DFT results

- AgCN₄H₄ (P-1), neutral N-on-Ag antisite, 40-atom cell: MVS M_tot per cell 2.006 μ_B
- Ni₂Si₆Ti (P-3m1): HSE06 mean density of states in a window of roughly ±0.2 eV centred on E_F 0.296 states/eV per atom
- Al₄PtSi (P4/mmm), neutral Pt vacancy, 24-atom cell: HSE12s mean density of states in a window of roughly ±0.4 eV centred on E_F 0.311 states/eV per atom
- Hf₃MgPd₄ (P4/mmm), neutral interstitial N, 32-atom cell: BEEF-vdW mean density of states in a window of roughly ±0.4 eV centred on E_F 0.775 states/eV per atom
- barium iridium trioxide (P6₃mc), (10-10) slab, 4.9 Å film: PBEsol specific surface energy 0.49 J m⁻²
- PbZr (Pnma): r2SCAN volume 24.6 Å3/atom
- ordered Hf₀.₇₅Ti₀.₂₅S₀.₅Se₁.₅ (C2): TASK electron effective mass 0.72 m₀
- ordered CdS₀.₆Te₀.₄ (Cm), neutral Cd-on-Te antisite (site 1 of 2), 30-atom cell: HISS calculated largest eigenvalue gap in the neighborhood of the Fermi level 1.173 eV, calculated highest occupied to lowest unoccupied eigenvalue gap 1.173 eV [experiment: CdS0.6Te0.4 (alloy): optical gap 1.54 eV (film, direct allowed transition, Tauc plot)]
- C₇GeSi₈ (Pmm2), B-for-C substitution (site 2 of 5), 1 in 14: r2SCAN+D3(BJ)-ATM energy of substitution 0.33 eV
- NbO₄Ru (R-3m), neutral Nb-on-Ru antisite, 24-atom cell, from the pure elements: MS-B86bl (remark: doubtful: it includes the strain energy of another functional's geometry) energy of formation -4.49 eV
- lead polonide (Fm-3m): r2SCAN volume 37.0 Å3/atom [experiment: volume 35.77 Å³/atom (diffraction)]
- ordered BaZr₀.₅Ti₀.₅O₃ (Fm-3m), Sc-for-Zr substitution, 1 in 4: PBEsol (remark: doubtful) M_tot per cell 0.293 μ_B, largest local magnetic moment (spin contribution) 0.026 μ_B